Calculated properties

According to LDA, a Sc substitutional on Cr (12-fold site) in Cr₂₃C₆ in Fm3̄m (1 of 23 replaced) has a substitution energy of 0.18 eV. According to r2SCAN+rVV10, neutral antisite S on the Mo sublattice (site 1 of 4) in Mo₄SSe₅Te₂ in P1 (simulation box of 24 atoms) has an average displacement of first-nearest-neighbor atoms away from the defect site of 0.056 angstrom and a maximum host-atom displacement of 0.199 angstrom. At the GGA-PBEsol level, AgSn₂As₃(010) surface in Cc (film thickness 6.4 Å) (remark: doubtful) shows a workfunction of 4.76 eV. According to GGA-PBEsol, Ti9In2GaN3 in P-3m1 has an electronic density of states near the Fermi level (within about 0.4 eV) of 1.085 states/eV per atom and an energy of mixing ΔE_mix (reference states: Ti₃InN and Ti₃GaN, both in space group Pm3̄m) of 3.395 meV atom⁻¹. In the lab, SiO2 (phase not stated) shows a mean surface energy of 0.2577 J/m² (powder, filler surface in air, sum of dispersion and polar components, gravimetric wetting measurement). According to WC, alpha-cristobalite SiO₂(101) surface (film thickness 4.1 Å) (remark: doubtful: it includes the strain energy of another functional's geometry) has a surface energy σ of 0.66 J/m^2. At the r²SCAN level, a Hf substitutional on Sn in rock-salt SnTe (1 of 16 replaced) shows an a-axis length of 6.351 angstrom, an average of the 6 shortest interatomic distances from the doping site of 2.953 angstrom and a relative change in mean atomic volume of -0.897 %. In the lab, Cu2O (cubic, Pn-3m) shows a formation enthalpy of -171 kJ/mol, or -0.591 eV/atom. According to r²SCAN, Cu₂O in Cmcm has a formation energy of -0.39 eV per atom. At the HSE level, a Br substitutional on Cl (next to 2 Cd and 2 Sr) in SrPbCdO₂Cl₂ in Cm (1 of 8 replaced) shows a substitution energy of 0.34 eV. At the r2SCAN+D3(BJ)-ATM level, an As substitutional on Bi (site 1 of 2) in BiO₂ in Pnna (1 of 16 replaced) shows a substitution energy of 0.73 eV. At the r²SCAN level, Zr₂NiZn₃(101̄0) surface in P6₃/mmc (film thickness 13.2 Å) shows a mean nearest-neighbor separation of 2.654 angstrom, a slab thickness between the outermost nuclei of 11.87 angstrom and a closest atom–atom distance of 2.518 angstrom. According to GGA-PBEsol, Mg₄Zr₄Pd₇Pt in Cm has an average volume per atom of 17.5 Å³ per atom. According to MVS, the (100) surface of Mg2LaPd in Cmcm (10.7 Å film) has a workfunction of 3.20 eV. At the rMS-RPBEl level, ScMoO₂(101̄0) surface in R3̄m (film thickness 3.5 Å) shows an electronic density of states near the Fermi level (within about 0.2 eV) of 0.656 states/eV per atom. At the r²SCAN level, Pd₂Bi in Cmc2₁ shows a volumetric mass density of 12.26 g/cm³, a mean nearest-neighbor separation of 2.754 angstrom, an a-axis length of 3.514 angstrom, a cell parameter along the b axis of 18.23 angstrom, a unit cell dimension c of 7.134 angstrom and a mean separation ⟨d⟩ between bismuth and its 6 closest neighbors of 2.795 angstrom. According to r2SCAN+SOC, Au₂Cu₈Si(100) surface in C2/m (film thickness 19.0 Å) has a workfunction of 4.65 eV. According to HSE12s, LaGaAl in P6₃/mmc has an electronic density of states near the Fermi level (within about 0.4 eV) of 0.471 states/eV per atom. At the HSE level, a neutral Cu vacancy in BaCu2Sb2Se6 in P-1 (33-atom cell) shows a calculated largest spacing between adjacent energy levels near the Fermi level of 1.057 eV and a calculated electronic gap between occupied and empty levels of 0.000 eV. At the r²SCAN level, Cd₃Zn₄S₇ in Cm shows an a-axis length of 13.05 angstrom, a cell parameter along the b axis of 3.931 angstrom and a unit cell dimension c of 12.01 angstrom. According to HSE, Se substituting for O (next to 4 Y) in Y6MoO12 in R-3 (1 in 36) (remark: doubtful: the cell isn't fully relaxed) has a calculated largest spacing between adjacent energy levels near the Fermi level of 2.705 eV and a calculated electronic gap between occupied and empty levels of 2.705 eV. According to GGA-PBEsol, Mg₃Y₃PtCu₂ in P6̄2m has an electronic density of states near the Fermi level (within about 0.4 eV) of 0.908 states/eV per atom. According to GGA-PBEsol, a (0001) thin film of BaPb₃ (thickness ~14 Å, In replacing the outermost Pb atoms) has a mean nearest-neighbor separation of 3.358 angstrom, a separation of the outermost nuclei along the surface normal of 11.24 angstrom and a nearest-neighbour separation between a substitutional atom and the host film of 3.262 angstrom. At the GGA-PBEsol level, neutral interstitial Pt in Ba₂Pt₆GaGe in R3̄m (simulation box of 30 atoms) shows an electronic density of states near the Fermi level (within about 0.4 eV) of 0.408 states/eV per atom. At the HISS level, a (001) thin film of Ni₂Al₅ (thickness ~10 Å, Ti replacing the outermost Al atoms) shows a workfunction of 3.85 eV. According to r²SCAN, Ni substituting for Pd (next to 12 Pd) in TiPd7 in C2/m (1 in 28) has an a-axis length of 5.512 angstrom, a cell parameter along the b axis of 5.512 angstrom, a unit cell dimension c of 8.249 angstrom, an average of the 12 shortest interatomic distances from the doping site of 2.755 angstrom and a relative change in mean atomic volume of -0.605 %. Measurements on undoped CdI2 (P63mc) find a band gap of 3.47 eV (an indirect gap, at an unstated temperature, from the absorption edge). According to HSE06+D3(BJ), a Te substitutional on I (site 2 of 8) in 8H-CdI₂ in P3m1 (1 of 24 replaced) has a calculated largest spacing between adjacent energy levels near the Fermi level of 1.710 eV, a calculated electronic gap between occupied and empty levels of 0.846 eV, a total magnetization of the cell of 1 μB and a max. atomic spin moment m_s of 0.491 μB. Experimentally, AgInS2 (I-42d) has a band gap of 1.9 eV (chalcopyrite, direct, at unspecified low temperature, electroreflectance). According to GGA-PBEsol, chalcopyrite AgInS₂ in I4̄2d has a calculated band gap of 0.27 eV. According to HSE, a Rb substitutional on Ba in BaAuGe in P6₃/mmc (doped with 25% rubidium) has an electronic density of states near the Fermi level (within about 0.4 eV) of 0.632 states/eV per atom. According to PET-OMAD-S (machine-learned potential), In2GaBSb4 in Pm has an average volume per atom of 28.3 Å³ per atom. According to GGA-PBEsol, a neutral Pd vacancy (next to 10 Ni and 2 Pd) in Pd3Ni7 in C2/m (30-atom cell) has an average displacement of first-nearest-neighbor atoms away from the defect site of -0.065 angstrom and a maximum host-atom displacement of 0.132 angstrom. According to GGA-PBEsol, AuCu₅AgIn₂ in Cm has an electronic density of states near the Fermi level (within about 0.4 eV) of 0.293 states/eV per atom, a Hill shear modulus of 31.91 GPa, a polycrystalline Young's modulus (Hill) of 88.61 GPa, a maximum phonon frequency at Γ (simulation cell) of 194.2 cm-1, an energy of mixing ΔE_mix (reference states: AuAg₆In₂ and AuCu₆In₂, both in space group C2/m) of 23.94 meV atom⁻¹ and a VRH Poisson's ratio of 0.388. According to vdW-DF2, a Ga substitutional on Si (site 5 of 5) in W₃Si₅C₈ in Cm (1 of 10 replaced) has an electronic density of states near the Fermi level (within about 0.4 eV) of 0.209 states/eV per atom. According to vdW-DF2, a Cu substitutional on Al in α-Al₂O₃ (1 of 16 replaced) has a total magnetization of the cell of 2 μB and a max. atomic spin moment m_s of 0.881 μB.